DFT results

stannite-type CuZn₂InS₄ by AFQMC on cohesion (with the RPA's size correction) => cohesive energy from auxiliary-field quantum Monte Carlo 3.476 eV atom⁻¹, relative correlation contribution to the cohesive energy 41 %
Ta₂Ga in I4/mcm by r2SCAN => strain at ultimate tensile strength (UTS) 20 %, ideal tensile strength in the [001] direction 24.2 GPa
BaPd2In in Pnma by r2SCAN => magnetization M 0.00 μB/atom
Ca₅La in P6̄m2 by r2SCAN => formation enthalpy 0.01 eV atom⁻¹
KCl by r2SCAN => modulus of elasticity in shear 10 GPa, Young's modulus (Y) 26 GPa [experimental value: shear modulus 10.2 GPa (polycrystal, 99% dense), Young's modulus 23 GPa (polycrystal, 298 K)]
ZnGaAlS₄ in I4̄ by HSE06 => theoretical E_gap 4.08 eV
MgCd3S4 in P-43m by r2SCAN => magnetization M 0.00 μB/atom
MnGa₄ (121) surface in Pnnm by r2SCAN => surface energy γ 0.85 J/m^2
LiBi₄Nb₃O₁₄ in C2/c by G0W0 with spin-orbit coupling => theoretical E_gap 4.12 eV [experimental value: band gap 3.0 eV]
Mn3Pt7 in Cmmm by r2SCAN => maximum magnetic moment on an individual atom 4.08 Bohr magnetons, saturation magnetisation μ_0M_s 0.00 T, unsigned degree of spin polarisation at EF 0.00 %, energy advantage of parallel spin alignment over the best alternative arrangement -60 meV per magnetic atom
CrTi₂O₅ in C2/c by HSE06 => theoretical E_gap 0.63 eV
cubic BaSnO₃ in Pm3̄m by r2SCAN+rVV10 => ρ 7.23 g cm⁻³, ΔE vs. competing phases -41 meV atom⁻¹, cohesive energy Ec 5.41 eV atom⁻¹ [experimental value: density 7.24 g/cm³ (cubic, 298 K)]
Rb₂TeSe₄ in C2/m by HSE06 => theoretical E_gap 1.67 eV
NiIrSi in F4̄3m by r2SCAN => formation enthalpy -0.58 eV atom⁻¹
chalcopyrite CdSnAs2 in I-42d by r2SCAN+rVV10 => volume per atom 28.0 Å³/atom
Mn₂SiO₃(OH)₂·H₂O in Pca2₁ by derived from the RPA on the spins' coupling (on r2SCAN+U's orbitals) => EFM − E_AFM for the lowest antiparallel configuration (RPA) 17 meV per magnetic atom
AgIn₃Sb₂Te₂ in C2 by r2SCAN+rVV10 => magnetization M 0.00 μB/atom
Sr₂Cu(SeO₃)₂Cl₂ in P2₁/c by r2SCAN => bulk modulus B0 55 GPa
LaRuSi₂ in P2₁/m by r2SCAN => magnetization M 0.00 μB/atom
Li₅IrZn₂ in R3̄m by r2SCAN => ρ 4.91 g cm⁻³, ΔE vs. competing phases 19 meV atom⁻¹, cohesive energy Ec 2.43 eV atom⁻¹, D(EF) 0.36 per eV per atom
TaFeGe in Pnma by PBEsol => magnetization M 0.00 μB/atom
Ga₂SnGeSe₆ (130) surface in Fdd2 by r2SCAN+rVV10 => surface energy γ 0.44 J/m^2
CrB-type HfAl by derived from VASP (r2SCAN) and from the RPA on formation and cohesion (on r2SCAN's orbitals) => absolute difference between the RPA and DFT formation energies 0.066 eV atom⁻¹
TiCrC₂ in R3̄m by r2SCAN => volume per atom 9.4 Å³/atom
LaCoGe2 in Cmcm by r2SCAN => maximum magnetic moment on an individual atom 1.04 Bohr magnetons, saturation magnetisation μ_0M_s 0.00 T, unsigned degree of spin polarisation at EF 0.00 %, energy advantage of parallel spin alignment over the best alternative arrangement -33 meV per magnetic atom
Zr2RuAl3 in P63/mmc by r2SCAN => modulus of elasticity in shear 92 GPa, Young's modulus (Y) 228 GPa
Na2Zn2O3 in P43212 by r2SCAN => volume per atom 12.7 Å³/atom [experimental value: Na2Zn2O3 (P21/c): volume 12.91 Å³/atom (diffraction)]
Ni3Sb in Pmmn by PBEsol => magnetization M 0.00 μB/atom
Ni6GaSi in P4/mmm by r2SCAN+DMFT at 600 K with a fixed double counting, paramagnetic => theoretical paramagnetic-phase band gap from dynamical mean-field theory 0.0 eV, mass renormalisation factor within DMFT 1.50, Sommerfeld coefficient γ per formula unit from DMFT 26.7 mJ/(mol K²), largest instantaneous local magnetic moment along one axis from DMFT 1.00 Bohr magnetons, maximum persistent local magnetic moment along one axis in the paramagnetic state (DMFT) 0.10 Bohr magnetons
PdPt₃ (111) surface in I4/mmm by r2SCAN => E_vac − EF 5.29 eV
zinc-blende CdS in F-43m by r2SCAN => formation enthalpy -0.81 eV atom⁻¹ [experimental value: formation enthalpy -148 kJ/mol (give or take 0.022, at 298 K, by oxide melt solution calorimetry)]
Ga₈As₇N (331) surface in F4̄3m by r2SCAN => surface energy γ 0.78 J/m^2